DFT results

Formula; Symmetry; System; lab value; Theory; Result
K2SbF5; No. 63; -; -; r2SCAN+rVV10; fraction of antimony s states at the valence band edge 30 %
BaLu2ZnO5; No. 140; -; -; r2SCAN meta-GGA; magnetic moment 0.0 μ_B/atom
NaSrAs; No. 194; -; -; HSEsol; magnetic moment 0.0 μ_B/atom
L12 Fe3Ga; -; transition: Curie; Fe3Ga (Fm-3m): Curie temperature = 720 K; PBE force theorem, Monte Carlo; Curie temperature from the magnetic force theorem 1351 K
NbCuGa; No. 63; -; -; r2SCAN meta-GGA; "crystal density 8.73 g cm⁻³; decomposition energy ΔE_d (compound minus competing phases) -25 meV per atom; cohesive energy E_c 4.71 eV/atom; DOS at E_F 0.32 per eV per atom"
TaO2Cl; Cmmm; -; -; r2SCAN+rVV10; magnetic moment 0.0 μ_B/atom
RhSiB; No. 216; -; -; r2SCAN meta-GGA; magnetic moment 0.0 μ_B/atom
KAgS; P63/mmc; compare: structure; -; LDA against the same structure; E − E_ref (LDA, ref: lower-energy structure in the trial report) -24 meV per atom
Fe2UO6; No. 162; -; -; r2SCAN meta-GGA; computed smallest valence-to-conduction band separation at the same k-point 1.35 eV
GaVMoO7; No. 1; -; -; DFT (PBE); volume per atom 33 Å^3/atom
Si3B3N7; No. 146; -; -; r2SCAN meta-GGA; "crystal density 3.37 g cm⁻³; decomposition energy ΔE_d (compound minus competing phases) 354 meV per atom; cohesive energy E_c 6.06 eV/atom"
Ca2MnO3; C2/m; double counting: following, kelvin: 600; -; PBEsol+DMFT at 600 K; "minimum of the magnetic-ion character at the VBM and at the CBM (DMFT, 0 if gapless or if the gap is set by a wide band) 9 %; average long-lived magnetic moment of the Mn atoms from DMFT 4.9 Bohr magnetons"